Simulation summary

HSE06 run on Al5Sb4P (R3m) finished: calculated VBM–CBM gap = 0.95 eV
r²SCAN+U run on Mn(BF4)F (C2/c) finished: calculated VBM–CBM gap = 4.97 eV
HSE06 run on rocksalt lanthanum phosphide finished: calculated VBM–CBM gap = 0.13 eV
HSE06 run on Ag2ZnGeS4 (P-42m) finished: calculated VBM–CBM gap = 1.59 eV; vs experiment: Ag2ZnGeS4 (phase not stated): band gap = 2.5 eV (powder)
HSE06 run on PdGe2O6 (Pbcn) finished: calculated VBM–CBM gap = 2.74 eV
HSE06 run on TiAl2CaN4 (Pc) finished: calculated VBM–CBM gap = 3.33 eV
HSE06 run on Mo5Ni3Si6N12F12 (Pm) finished: calculated VBM–CBM gap = 1.89 eV
HSE06 run on Zr3TaO3NS4 (C2/m) finished: calculated VBM–CBM gap = 2.50 eV
HSE06 run on CaRbI3 (Pnma) finished: calculated VBM–CBM gap = 4.53 eV
HSE06 run on Ta2SnMg2O9 (Cc) finished: calculated VBM–CBM gap = 4.83 eV
an optimally tuned hybrid with spin-orbit coupling run on NbNaKOF5 (Pna21) finished: calculated VBM–CBM gap = 8.79 eV
HSE06 run on AlInAs2 (Pna21) finished: calculated VBM–CBM gap = 1.60 eV
HSE06 run on Al7AuSr6O16 (I-42d) finished: calculated VBM–CBM gap = 3.53 eV
HSE06 run on TiSrTl2S4 (P21212) finished: calculated VBM–CBM gap = 2.67 eV
HSE06 run on SnTiO3 (P-31c) finished: calculated VBM–CBM gap = 2.13 eV; vs experiment: SnTiO3 (R-3): band gap = 1.82 eV (powder, diffuse reflectance)
HSE06 run on cubic BZO finished: calculated VBM–CBM gap = 4.71 eV; vs experiment: band gap = 5.0 eV (perovskite, powder, optical spectroscopy)
HSE06 run on GeAs2Te4 (R-3m) finished: calculated VBM–CBM gap = 0.48 eV
HSE06+D3 run on Sn3PtS8 (P-3m1) finished: calculated VBM–CBM gap = 2.03 eV
DD-r²SCANH with spin-orbit coupling run on ZnSiTeO6 (P42nm) finished: calculated VBM–CBM gap = 4.47 eV
HSE06 run on mullite-type Al4Bi2O9 finished: calculated VBM–CBM gap = 4.09 eV
DD-RSH-CAM run on Mg5Al6O14 (P-1) finished: calculated VBM–CBM gap = 8.90 eV
HSE06 run on low-pressure magnesium boron nitride finished: calculated VBM–CBM gap = 2.53 eV
r²SCAN+rVV10 run on RhPS (P213) finished: calculated VBM–CBM gap = 1.69 eV
r²SCAN+rVV10 run on MoB2S4 (P3) finished: calculated VBM–CBM gap = 1.44 eV